Simulation summary

When GeBi₄Te₇ (P3̄m1, trigonal) (-1.6% uniaxial strain along [11-20]) is calculated with r2SCAN+rVV10 (remark: without LO-TO splitting), the highest-frequency Γ mode without LO–TO splitting is 154 1/cm.

When Ir₂Si (Fm3̄m, cubic) is calculated with LDA (remark: without LO-TO splitting), the highest-frequency Γ mode without LO–TO splitting is 394 1/cm.

When stannite-type Cu₂CdSnTe₄ (+0.8% uniaxial strain along [001]) is calculated with PBEsol (remark: without LO-TO splitting), the highest-frequency Γ mode without LO–TO splitting is 184 1/cm. As measured, unstrained Cu2CdSnTe4 (I-42m) has a highest zone-centre phonon of 196 cm⁻¹ (powder, Raman).

When GaAlTe₃ (R3c, rhombohedral) is calculated with PBEsol (remark: without LO-TO splitting), the highest-frequency Γ mode without LO–TO splitting is 260 1/cm.

We ran HSE06 on LaAuN (P4/nmm, tetragonal) (remark: without LO-TO splitting) and found that its highest-frequency Γ mode without LO–TO splitting is 450 1/cm.

We ran PBEsol on TiIrRhGa (I4̄m2, tetragonal) (remark: without LO-TO splitting) and found that its highest-frequency Γ mode without LO–TO splitting is 260 1/cm.

We ran SevenNet-0 (machine-learned potential) on MoNbW₂C₂ (Pm, monoclinic) (remark: without LO-TO splitting) and found that its highest-frequency Γ mode without LO–TO splitting is 609 1/cm.

We ran PET-OMat-S+D3(BJ) (machine-learned potential) on NaBO₂ (Cmc2₁, orthorhombic) (-1.5% uniaxial strain along [010]) (remark: doubtful: it relaxed to a cell whose proportions differ from the given one's by over 8%; without LO-TO splitting) and found that its highest-frequency Γ mode without LO–TO splitting is 1438 1/cm.

We ran r²SCAN on PbO (I4/m) (remark: without LO-TO splitting) and found that its highest-frequency Γ mode without LO–TO splitting is 543 1/cm.

We ran PBEsol on MgGa₂ (P6/mmm, hexagonal) (remark: without LO-TO splitting) and found that its highest-frequency Γ mode without LO–TO splitting is 185 1/cm.

When Sc2HfRh2 (P-3m1) is calculated with MACE-MPA-0 (machine-learned potential) (remark: without LO-TO splitting), the highest-frequency Γ mode without LO–TO splitting is 221 1/cm.

When HgZnSeTe (I2₁2₁2₁, orthorhombic) (at 8 GPa) is calculated with r²SCAN (remark: without LO-TO splitting), the highest-frequency Γ mode without LO–TO splitting is 261 1/cm.